Computed values

According to LDA, CsKH2F4 [I422] (+1.6% biaxial strain in the (001) plane) has a calculated minimum direct energy gap of 6.210 eV.
According to rev-vdW-DF2+U, Sr3Ti2HfO9 [P4/mmm] has a calculated minimum direct energy gap of 2.655 eV.
According to HSE06, calcium titanium oxide [No. 99] has a calculated minimum direct energy gap of 4.510 eV. Experiment gives CaTiO3 (orthorhombic perovskite, Pnma) a smallest direct gap of 3.5 eV (Gamma-Gamma, approximate).
At the HSE06@PBE level, wurtzite gallium(III) phosphide (+3% biaxial strain in the (11-20) plane) shows a calculated minimum direct energy gap of 2.019 eV. When GaP (P63mc) is measured, the band gap is 2.19 eV (nanostructure, film, 10 K, photoluminescence excitation).
According to LDA, 3C-carborundum [No. 216] has a calculated minimum direct energy gap of 4.510 eV. Measurements on SiC (F-43m) find a smallest direct gap of 6.0 eV (cubic, 300 K).
According to PBE, matlockite (PbFCl) (at 2 GPa) has a calculated minimum direct energy gap of 3.503 eV. When PbFCl (P4/nmm) at ambient pressure is measured, the band gap is 5.2 eV (single crystal, reflection spectroscopy).
At the revPBE level, ordered Ge$_{0.75}$Si$_{0.25}$ [No. 156] (-3% biaxial strain in the (0001) plane) (remark: doubtful: the gap is so narrow that the bands may be crossed or inverted) shows a calculated minimum direct energy gap of 0.451 eV.
At the RPBE+D3 level, AlBNAs [P3m1] (at 5 GPa) shows a calculated minimum direct energy gap of 0.504 eV.
According to GW (G₀W₀@PBE), B1 lead(II) telluride (+1.5% uniaxial strain along [001]) has a calculated minimum direct energy gap of 1.163 eV. Experiment gives unstrained PbTe (rocksalt, Fm-3m) a smallest direct gap of 0.32 eV (300 K).
According to HSE06, Cd2P2O7 [C2/m] (on the lattice of Cd2V2O7) has a calculated minimum direct energy gap of 4.170 eV.
According to PBE0, ordered HgS$_{0.5}$Se$_{0.5}$ [No. 156] (+2% uniaxial strain along [0001], other dimensions held) has a calculated minimum direct energy gap of 0.513 eV.
According to optB88-vdW, In$_2$GaAlS$_5$O [No. 8] (-3.6% uniaxial strain along [010]) has a calculated minimum direct energy gap of 0.445 eV.
According to PBEsol, LaAl$_3$O$_6$ [No. 156] has a calculated minimum direct energy gap of 2.536 eV.
At the PBE+D4 level, InGa$_3$Al$_2$N$_6$ [No. 156] (+1.5% biaxial strain in the (0001) plane) shows a calculated minimum direct energy gap of 1.119 eV.
According to HSE06, titania [No. 227] (at 4.5 GPa) has a calculated minimum direct energy gap of 4.854 eV. When TiO2 (anatase, I41/amd) at ambient pressure is measured, the smallest direct gap is 3.98 eV (experiment quoted from earlier work).
According to HSE06@PBE, Ga$_4$Al$_4$NP$_7$ [No. 8] has a calculated minimum direct energy gap of 0.916 eV.
At the PBEsol level, SrTiO3 [Amm2] shows a calculated minimum direct energy gap of 2.499 eV. As measured, SrTiO3 (perovskite, Pm-3m) has a smallest direct gap of 3.75 eV (ellipsometry).
According to HSE06@PBE, MgZn$_2$O$_3$ [No. 36] (+0.8% uniaxial strain along [010]) has a calculated minimum direct energy gap of 3.063 eV. In the lab, MgZn2O3 (alloy, P63mc) shows a band gap of 3.99 eV (film, optical transmission).
According to GW (G₀W₀@LDA), InAlAsP [Pmm2] has a calculated minimum direct energy gap of 1.518 eV.
According to HSE06@PBE, hexagonal gallium monosulfide (-1.5% biaxial strain in the (0001) plane) has a calculated minimum direct energy gap of 2.940 eV. In experiments on unstrained GaS (P63/mmc), the smallest direct gap is 3.05 eV.
At the LDA level, NaCl-type sodium iodide (+0.8% biaxial strain in the (110) plane) shows a calculated minimum direct energy gap of 3.838 eV. In experiments on unstrained NaI (Fm-3m), the band gap is 5.9 eV (300 K, Tl-activated scintillator).
According to GW (G₀W₀@PBE), rock-salt sodium fluoride has a calculated minimum direct energy gap of 10.66 eV. As measured, NaF (Fm-3m) has a band gap of 11.6 eV (NaCl structure).
According to PBE, cubic caesium silver indium chloride (+4.5% biaxial strain in the (001) plane) has a calculated minimum direct energy gap of 1.287 eV.
At the HSE06@PBE level, ordered Sb$_2$Se$_{1.5}$Te$_{1.5}$ [No. 31] (-0.5% biaxial strain in the (010) plane) shows a calculated minimum direct energy gap of 0.738 eV.